Benchmark for C4N4S4Cl2 (Pbca)

Volume. Experiment gives 17.42 Å³/atom (293 K, diffraction). Calculations give 16.86 Å³/atom with r2SCAN+rVV10.